First-principles data

compound; symmetry; system; theory; remark; calculated band gap E_g [eV]; expt.
CuCd2Pt3; P-3m1; -; LDA; -; 0.00; -
InCuGeO4; I-4; -; HSE06; doubtful; 0.88; -
TaRuSi; Cmcm; -; HSEsol+SOC; -; 0.00; TaRuSi (Ima2): band gap 0 eV (a metal, no gap)
ordered HgBr1.5I0.5; Pmm2; -; HISS; -; 2.36; -
GaZr5; Cmmm; -; SOGGA11; -; 0.00; -
ordered Cd0.4Hg0.6S0.6Se0.4; Imm2; -1.2% isotropic strain within the (001) plane; PBEsol; -; 0.00; -
ZnSr5O6; C2/m; -; PBEsol+D3; -; 2.60; -
rhombohedral In2O3; -; -1.5% isotropic strain within the (11-20) plane; HSE06; -; 2.81; unstrained In2O3 (corundum type, R-3c): band gap 3.0 eV (approximate)